Computed values

* eringaite (calcium scandium silicate), pH: 14, window: concentration: a Pourbaix diagram (r2SCAN, with tabulated energies of ions and oxides) Pourbaix decomposition energy at pH 14 and 1 V 0.00 eV/atom, atomic fraction lost to dissolution or gas evolution at pH 14 and 1 V (excluding O and H) 0.0 %, PBR based on oxygen-containing solid products (pH 14, 1 V) 0.0, log₁₀ of molal solubility at 1 V and pH 14 -6.6